According to vdW-DF-C09, MnHfO2Br2 (Pmm2, #25) ([010] axis strained uniaxially by +3.6%) has a largest spin moment on one atom of 4.484 μB.
At the PBE+U level, Eu2Zn5Al (Cmcm, #63) shows a largest spin moment on one atom of 6.760 μB.
According to GGA-PBEsol, Bi2FeAlO6 (P4/mmm, #123) (remark: doubtful) has a largest spin moment on one atom of 2.028 μB.
According to PBE+U, Ba2NiB6O12 (R-3, #148) has a largest spin moment on one atom of 1.820 μB.
According to PBE+U, Pd3In2MnO8 (P-1, #2) has a largest spin moment on one atom of 3.990 μB.
At the GGA-PBEsol level, Ti3VO6 (R3, #146) ([11-20] axis strained uniaxially by +1.5%) shows a largest spin moment on one atom of 1.591 μB, an energy relative to the unstrained cell of 1.392 meV/atom and a uniaxial stress, positive in tension of 3.192 GPa.
According to r²SCAN, BaP2Cr2O8 (P1, #1) has a largest spin moment on one atom of 3.730 μB.
At the HSEsol level, MoV3Se8 (C2/m, #12) shows a largest spin moment on one atom of 1.891 μB.
At the GGA-PBEsol level, RuNbO4 (Cmmm, #65) (remark: doubtful) shows a largest spin moment on one atom of 0.228 μB.
According to GGA-PBE, Be15V6Mn8 (Fm-3m, #225) has a largest spin moment on one atom of 1.270 μB.
At the GGA-PBE level, BaMnSb2 (I4/mmm) shows a largest spin moment on one atom of 3.783 μB. As measured, it has an ordered moment of 3.95 μB (for Mn, at 4 K, by neutron diffraction, on a single crystal).
At the r²SCAN+rVV10 level, As2FeAlO6 (Pmm2, #25) shows a largest spin moment on one atom of 3.989 μB.
At the r²SCAN level, K3Mn2SbO6 (C2/m, #12) shows a largest spin moment on one atom of 4.530 μB.
According to vdW-DF, layered Li2MnO3 ((001)-plane biaxial strain: -3%) has a largest spin moment on one atom of 2.563 μB. When unstrained Li2MnO3 (monoclinic layered honeycomb, C2/m) is measured, the ordered moment is 2.29 μB (single crystal, for Mn, 10 K, single-crystal neutron diffraction).
According to WC, Ti2CoCu (P4/mmm, #123) (shear strain of +6.75% between the [100] and [001] directions) (remark: doubtful) has a largest spin moment on one atom of 0.434 μB.
At the AM05 level, bismuth ferrite (R3c, #161) (ferromagnetic (0001) planes stacked antiferromagnetically) shows a largest spin moment on one atom of 3.602 μB. As measured, BiFeO3 (R3c) has an ordered moment of 3.9 μB (for Fe, give or take 0.2, including the spin that spreads onto neighbouring oxygen, at 5 K, by inelastic neutron scattering, on a single crystal).
At the HSE level, Ti3VO8 (Cm, #8) shows a largest spin moment on one atom of 0.764 μB.
At the r²SCAN level, cobalt rhodite (Fd-3m, #227) ((001)-plane biaxial strain: +2%) shows a largest spin moment on one atom of 2.569 μB and a mean in-plane stress, positive in tension of 4.792 GPa. In experiments on unstrained CoRh2O4 (cubic spinel, Fd-3m), the ordered moment is 3.11 μB (for Co, 4 K, neutron powder diffraction).
According to r²SCAN, Ag2CoMn3O8 (R3m) has a largest spin moment on one atom of 3.100 μB.
According to LDA, Eu2ZrTiO6 (P4/mmm, #123) has a largest spin moment on one atom of 6.653 μB.
At the LDA level, MnCoF2Cl2 (Cmmm) shows a largest spin moment on one atom of 4.034 μB.
According to PBE+U, IrFe7O12 (C2/m, #12) has a largest spin moment on one atom of 4.320 μB.
At the GGA-PBE level, Nb3Mn8Al (P3m1, #156) shows a largest spin moment on one atom of 1.080 μB.
According to HSE, a two-dimensional (2D) nanosheet of MnMgSSe (remark: not the ground state) has a largest spin moment on one atom of 4.459 μB.